## Ti-Zn compound TiZn$_{6}$ (R$\bar{3}$m, #166), (0001) face, 6.9 Å thick film
DFT (LDA) results
electronic density of states near the Fermi level (within about 0.2 eV): 0.573 states/eV per atom

## rock-salt MgSe
PET-OMat-S (machine-learned potential) results
bulk modulus B$_{0}$: 63 GPa
experimental value: bulk modulus = 62.8 GPa (powder, energy-dispersive X-ray diffraction under pressure)

## lanthanum zinc oxide (La$_{4}$Zn$_{2}$O) (I4/mmm, #139), (001) face, 7.3 Å thick film
HSE12 results
electronic density of states near the Fermi level (within about 0.2 eV): 0.666 states/eV per atom

## Pb$_{2}$ZnO$_{2}$Cl$_{2}$ (C2/m, #12), freestanding sheet, 1-layer-thick film
rev-vdW-DF2 results
ΔH$_{f}$: -1.34 eV per atom

## ordered Ca$_{2}$NCl$_{0.5}$I$_{0.5}$(11$\bar{2}$0) surface (R$\bar{3}$m, #166), 3.7 Å thick film
SOGGA results
electron affinity (EA): 1.81 eV

## Pt-Pd compound PtPd$_{5}$ (C2/m, #12), (010) face, 8.2 Å thick film
r2SCAN+SOC results
remark: doubtful: it includes the strain energy of another functional's geometry
surface formation energy: 1.80 J m-2

## hafnium germanide (Hf$_{2}$Ge) (I4/mcm, #140)
vdW-DF3-opt1 results
electronic density of states near the Fermi level (within about 0.4 eV): 0.449 states/eV per atom

## Hf-Pd-Cu compound HfPdCu (P4/nmm, #129), neutral antisite Pd on the Hf sublattice, 24-site supercell
DFT-r2SCAN results
mean outward displacement of first-shell atoms from the defect site: -0.019 Å
maximum host-atom displacement Δr$_{max}$: 0.056 Å